DFT results

Ag2SiTe3 (space group No. 44), (010) surface, film 6.5 angstroms in thickness
functional: DFT-HSE06
ionization potential: 4.99 eV

H2HgNCl (space group No. 51)
functional: MACE-MPA-0+D3(BJ) (machine-learned potential)
energy of formation: -0.50 eV per atom

Ni3Au2CuSn2 (space group No. 6), neutral Cu on the Ni site (Cu_Ni) (site 3 of 3), pure-element reservoirs, 32-atom supercell
functional: optB88-vdW
remark: doubtful: it includes the strain energy of another functional's geometry
defect formation energy: 0.23 eV

η-AuSn4 (space group Ccce), (100) surface, 13.1 Å film
functional: r2SCAN+SOC
remark: doubtful: the k-mesh, or the interpolation on it, may be too coarse
density of states within about 0.2 eV of the Fermi level: 0.480 states/eV per atom

BeZnSi2As4 (space group No. 5)
functional: DFT-r2SCAN
mean distance from Si to its 4 nearest neighbours: 2.365 Å

h-ScRuSi, (10-10) surface, film 11.9 angstroms in thickness
functional: HISS+SOC
computed band gap: 0.00 eV
expt.: bulk ScRuSi (Pnma): band gap = 0 eV (a metal, no gap)

InCrS3, Sb substituting for S (next to 1 Cr and 2 In) in a sheet, 1 in 12
functional: LDA+U
remark: doubtful
work function: 5.92 eV

LaRh2P2 (space group No. 154), neutral P on the Rh site (P_Rh) (site 2 of 2), 30-site supercell
functional: r2SCAN+SOC
density of states within about 0.4 eV of the Fermi level: 0.497 states/eV per atom

Y3Ru2Au (space group No. 123), Cd-for-Au substitution (Cd_Au), 1 out of 4
functional: PET-OMAD-S (machine-learned potential)
substitution energy: 0.92 eV

Sr2CuO2Br (space group R-3m), (11-20) surface, 8.0 Å film
functional: DFT-PBEsol
ionization potential: 3.24 eV

CoPd2 (space group No. 139)
functional: MACE-MPA-0 (machine-learned potential)
lowest optical phonon at the zone centre (negative if imaginary): 113.1 cm⁻¹

BiSbTe3, ultrathin sheet
functional: DFT-PBEsol
hole mass (harmonic mean over directions): 0.343 m_e

Heusler Co2MnGa, As-for-Mn substitution (As_Mn), As doping level: 25%
functional: DFT-PBEsol
density of states within about 0.4 eV of the Fermi level: 0.633 states/eV per atom
spin polarisation near the Fermi level: 51.11 %
net spin moment of the cell: 14.36 μB
largest spin moment on one atom: 2.882 μB

NbNi3 (space group No. 194), (0001) surface, film 8.5 angstroms in thickness
functional: HSE03
computed band gap: 0.00 eV

Co3RhPt2Al8 (space group No. 8)
functional: r2SCAN+rVV10
density of states within about 0.4 eV of the Fermi level: 0.366 states/eV per atom
energy of mixing from Co2PtAl4 and Rh2PtAl4 in the R-3m structure: 4.352 meV/atom

Al2AsN (space group No. 8)
functional: DFT-r2SCAN
onset of strong absorption (10 per μm): 3.113 eV
reflectance at 589 nm: 25.62 %
refractive index at 589 nm: 3.050
extinction coefficient at 589 nm: 0.000
refractive index at 193 nm: 2.062
extinction coefficient at 193 nm: 2.081

Rh2NiAl4 (space group No. 166), (11-20) surface, film 10.3 angstroms in thickness
functional: DFT-r2SCAN
density of states within about 0.2 eV of the Fermi level: 0.417 states/eV per atom

NbW4S10 (space group Cm)
functional: HSE03+SOC
density of states within about 0.4 eV of the Fermi level: 0.177 states/eV per atom

Pt7Cu2 (space group P-31m)
functional: DFT-r2SCAN
density of states within about 0.4 eV of the Fermi level: 1.052 states/eV per atom
shear modulus (Hill average): 79.43 GPa
Young's modulus (Hill average): 215.3 GPa
elastic constant C11: 397.3 GPa
elastic constant C12: 189.9 GPa
elastic constant C13: 173.7 GPa

CN, slab model of the (010) surface, thickness of about 11 Å, with substitution of the outermost C by Si
functional: N12
density of states within about 0.2 eV of the Fermi level: 0.171 states/eV per atom

AcAt3, slab model of the (0001) surface, thickness of about 12 Å, with substitution of the outermost At by I
functional: DFT-HSE06
ionization potential: 6.04 eV

Ru3PtAl4 (space group No. 166), neutral Ru on the Al site (Ru_Al) (8-fold site), pure-element reservoirs, 32-atom supercell
functional: DFT-PBEsol
defect formation energy: 3.03 eV

LaCuS2 (space group No. 62), (100) surface, film 14.3 angstroms in thickness
functional: SevenNet-l3i5 (machine-learned potential)
surface energy: 0.48 J/m²

InGaSb2Se2Te4 (space group No. 6)
functional: r2SCAN+D3(BJ)
energy of formation: -0.27 eV per atom